Calculated properties

With PET-OMat-S+D3(BJ) (machine-learned potential), we obtain for GeSn3PO7 (P1) (dopants close together) an interaction energy of the pair (negative for attraction) of -2.154 eV. Calculations on olivine-type Mn2SiS4 (Pnma) with DFT (PBE) yield a largest spin moment on one atom of 4.237 μB. With PW91, we obtain for Ti (Fm-3m) a density of states within about 0.2 eV of the Fermi level of 1.661 states/eV per atom and a mean Fermi velocity of 3.544 10⁵ m/s. Calculations on a neutral selenium monovacancy in CdI2-type PtSe2 (-2% biaxial (0001) strain, 27-atom supercell, Pt-rich conditions) with PBE+D3(BJ) yield a defect formation energy of 1.5 eV. With DFT (PBE), we obtain for the (100) surface of Li3PS4 (I-42m) (14.0 Å film) a calculated band gap of 2.0 eV. With DFT (PBE), we obtain for Al2SbAs (P-4m2) a calculated band gap of 0.7 eV. Calculations on MgZnO2 (P4/mmm) with SevenNet-l3i5+D3(BJ) (machine-learned potential) yield a volume of 10 Å³/atom. With PET-MAD-S 1.6 (machine-learned potential), we obtain for Na3Pb2 (Cmmm) a volume of 31 Å³/atom. Calculations on Fe2CoAu (110) (Pmmm) (8.5-Å-thick slab) with DFT (PBEsol) yield a mean distance to the nearest neighbour of 2.457 Å, a distance between the film's outermost nuclei of 6.779 Å and a shortest distance between two atoms of 2.347 Å. With DFT (PBEsol), we obtain for a neutral Mg vacancy (6-fold site) in Mg3H2Cl4 (I4/mmm) (36-atom cell) a net spin moment of the cell of 2 μB. With r2SCAN meta-GGA, we obtain for a neutral native carbon interstitial in Mo2CB (R-3m) (supercell of 28 atoms) a density of states within about 0.4 eV of the Fermi level of 0.480 states/eV per atom. Calculations on a neutral tungsten monovacancy in WMo2Si6 (C222) (supercell of 36 atoms) with r2SCAN meta-GGA yield a mean outward shift of the defect site's first shell of neighbours of -0.074 Å and a largest shift of a host atom of 0.122 Å. Calculations on NaGaTe2 (101) (I4/mcm) (15.5-Å-thick slab) with r2SCAN meta-GGA (remark: doubtful: it includes the strain energy of another functional's geometry) yield a surface energy of 0.4 J/m2. Calculations on gamma-LiFeO2 (001) (I41/amd) (8.4-Å-thick slab) with DFT (PBE) (remark: not the ground state) yield a net moment of 1.0 μB/atom. Calculations on Al2SiO5 (Cmcm) with DFT (PBEsol) yield a volume of 9 Å³/atom. When Al2SiO5 (P-1) is measured, the volume is 9.17 Å³/atom (diffraction). Calculations on Pt2NiTe3 (C2/m) with DFT (PBE) (remark: doubtful: it includes the strain energy of another functional's geometry) yield an energy of formation of -0.2 eV/atom.